Computed values

| Formula | Space group | Case | expt. | Theory | Remark | Result |
|---|---|---|---|---|---|---|
| zinc blende gallium nitride | - | - | highest zone-centre phonon = 552 cm⁻¹ | LDA | without LO-TO splitting | highest optical phonon frequency at Γ 552 cm⁻¹ |
| rhombohedral BiAlO3 | R3m, rhombohedral | +1.5% (0001) biaxial strain, out-of-plane dimension fixed | - | LDA | - | reciprocal of the direction-averaged inverse hole effective mass 1.394 mₑ; E_strain 6.543 meV/atom; average of the two in-plane principal stresses (tension taken as positive) 6.259 GPa |
| cubic Sc3TiN4 | Pm-3m, cubic | - | - | RPBE | - | formation enthalpy -1.7 eV per atom |
| trigonal VPt3SSe7 | P3m1, trigonal | - | - | PBE+D3(BJ) | - | cell volume per atom 20 A^3/atom |
| trigonal NbCrMo | P3m1, trigonal | - | - | r²SCAN | - | density of states within about 0.2 eV of the Fermi energy 0.569 states/eV per atom; average Fermi velocity 6.410 10⁵ m/s |
| rhombohedral Ge2BiSb3Te8 | R3m, rhombohedral | - | - | LDA | - | cell volume per atom 30 A^3/atom |
| trigonal Ga4N3Sb | P3m1, trigonal | under 2 GPa | - | LDA | - | cell volume per atom 14 A^3/atom |
| tetragonal Cs2LiInCl6 | P4/mmm, tetragonal | - | - | r²SCAN | - | calculated E_gap 1.5 eV |
| tetragonal LaPd2As2 | P4/mmm, tetragonal | - | - | PET-OMat-S (machine-learned potential) | - | K_0 91 GPa |
| tetragonal Sr2ZrTiO6 | P4/mmm, tetragonal | - | - | GGA-PBEsol | - | calculated E_gap 1.8 eV |
| monoclinic SnSi2 | Cm, monoclinic | uniaxial [100] strain of +1.2% | - | GGA-PBEsol | - | a-axis length 15.37 Å; lattice parameter b 4.078 Å; unit-cell edge length c 9.745 Å; ρ 3.956 g/cm³; mean nearest-neighbor separation 2.437 Å; shortest Si–neighbor distance in the first coordination shell 2.336 Å |
| Ge3C | P-4m2 | -1% uniaxial strain along [100] | - | GGA-PBE | - | density of states within about 0.2 eV of the Fermi energy 0.125 states/eV per atom; E_strain 0.630 meV/atom; stress along the uniaxial loading direction (positive for tension) -1.151 GPa |
| orthorhombic Gd2HfO5 | Cmcm, orthorhombic | - | - | PBE+U | - | maximum local spin moment 6.840 μ_B |
| orthorhombic Ca2CdGe | Fmmm, orthorhombic | uniaxial [001] strain of +2% | - | LAK | - | density of states within about 0.2 eV of the Fermi energy 0.298 states/eV per atom |
| orthorhombic MgMnSeTe | Pmm2, orthorhombic | - | - | PBEsol+U | not the ground state | cell volume per atom 29 A^3/atom |
| L12 NbCo3 | - | - | - | GGA-PBEsol | - | ρ 9.735 g/cm³; mean nearest-neighbor separation 2.534 Å; a-axis length 3.583 Å; mean bond length between the Nb site and its 12 nearest neighbours 2.534 Å |
| monoclinic Si2CGe | Cm, monoclinic | - | - | GGA-PBEsol | - | cell volume per atom 15 A^3/atom |
| hexagonal SnAl2 | P6_222, hexagonal | - | - | GGA-PBEsol | - | density of states within about 0.2 eV of the Fermi energy 0.493 states/eV per atom |
| SnSiC2 | P-4m2 | -1.5% biaxial strain in the (110) plane | - | GGA-PBEsol | without LO-TO splitting | highest optical phonon frequency at Γ 719 cm⁻¹ |
| orthorhombic MoCrO6 | Amm2, orthorhombic | (001) biaxial strain, ε = +1.5% | - | r²SCAN | - | longest Cr bond length in the first coordination shell 1.785 Å; strain along the (001) plane normal -1.750 % |
| tetragonal KMgAs | P4/nmm, tetragonal | - | a = 4.546, c = 7.716 Å | GGA-PBE | - | a-axis length 4.577 Å; unit-cell edge length c 7.869 Å; ρ 2.787 g/cm³; mean nearest-neighbor separation 2.988 Å; shortest K–neighbor distance in the first coordination shell 3.485 Å; longest K bond length in the first coordination shell 3.615 Å |
| monoclinic FeCoNi2 | Cm, monoclinic | (001) biaxial strain, ε = +1% | - | LDA | - | average of the two in-plane principal stresses (tension taken as positive) 3.654 GPa |
| ZnAl2Se4 | - | sheet, on the lattice of ZnAl2S4 | - | WC | doubtful | E_vac − E_F 2.9 eV |
| rhombohedral ordered Si2.5Ge0.5C2 | R3m, rhombohedral | - | - | GGA-PBEsol | - | formation enthalpy 0.0 eV per atom |